We ran DFT (r2SCAN) on VMoRh2 (space group P4/mmm) and found that its cell volume per atom is 14 Å3/atom.

We ran r2SCAN+rVV10 on Cs6AuBr2Cl3 (space group C2/m) and found that its cell volume per atom is 44 Å3/atom.

When Hf2MnFe (space group Fm-3m) is calculated with DFT (r2SCAN), the cell volume per atom is 17 Å3/atom.

When EuWO4 (space group I41/a) is calculated with DFT (r2SCAN), the cell volume per atom is 14 Å3/atom.

We ran DFT (r2SCAN) on TaNb2Fe5B2 (space group P4/mbm) and found that its cell volume per atom is 11 Å3/atom.

We ran DFT (r2SCAN) on ZrVMo (space group Imma) and found that its cell volume per atom is 17 Å3/atom.

In experiments on Hf(H2PO4)(PO4)·2H2O (P21), the volume is 11.38 Å³/atom (diffraction). When Hf(H2PO4)(PO4)·2H2O (space group P2_1) is calculated with r2SCAN+rVV10, the cell volume per atom is 11 Å3/atom.

When ordered SrNi2Sn1.5Ge0.5 (space group P-4m2) is calculated with DFT (r2SCAN), the cell volume per atom is 20 Å3/atom.

We ran r2SCAN+U+rVV10 on NaMoCl6 (space group P42/m) and found that its cell volume per atom is 25 Å3/atom.

We ran DFT (r2SCAN) on Ti3Co4Al (space group P4/mmm) and found that its cell volume per atom is 13 Å3/atom.

When Sr2CuO2(CO3) (space group I4/m) is calculated with DFT (r2SCAN), the cell volume per atom is 13 Å3/atom.

We ran DFT (r2SCAN) on V3GaN (space group Pm-3m) and found that its cell volume per atom is 12 Å3/atom.

Experiment gives C5H9NO2 (P212121) a volume of 8.85 Å³/atom (293 K, diffraction). When C5H9NO2 (space group P212121) is calculated with r2SCAN+rVV10, the cell volume per atom is 8 Å3/atom.

When CaCoTeO6 (space group Cc) is calculated with r2SCAN+U, the cell volume per atom is 12 Å3/atom.

When K2HgSnO4 (space group C2) is calculated with DFT (r2SCAN), the cell volume per atom is 18 Å3/atom.

We ran r2SCAN+rVV10 on CsAg2IrCl8 (space group P-1) and found that its cell volume per atom is 26 Å3/atom.

We ran DFT (r2SCAN) on Y3ZnSi2 (space group Pnma) and found that its cell volume per atom is 23 Å3/atom.

When ZrBr2 (space group P-1) is calculated with r2SCAN+rVV10, the cell volume per atom is 28 Å3/atom.

When RbNa2BN2 (space group I4/mmm) is calculated with DFT (r2SCAN), the cell volume per atom is 16 Å3/atom.

We ran DFT (r2SCAN) on Y2Ni2Ga (space group C2/c) and found that its cell volume per atom is 18 Å3/atom.

We ran r2SCAN+rVV10 on InSe (space group C2/m) and found that its cell volume per atom is 30 Å3/atom.

We ran DFT (r2SCAN) on ScAgAu2 (space group Pmmn) and found that its cell volume per atom is 18 Å3/atom.

When LuVF6 (space group C2/m) is calculated with r2SCAN+U, the cell volume per atom is 16 Å3/atom.

When TiFeCoSi (space group F-43m) is calculated with DFT (r2SCAN), the cell volume per atom is 12 Å3/atom.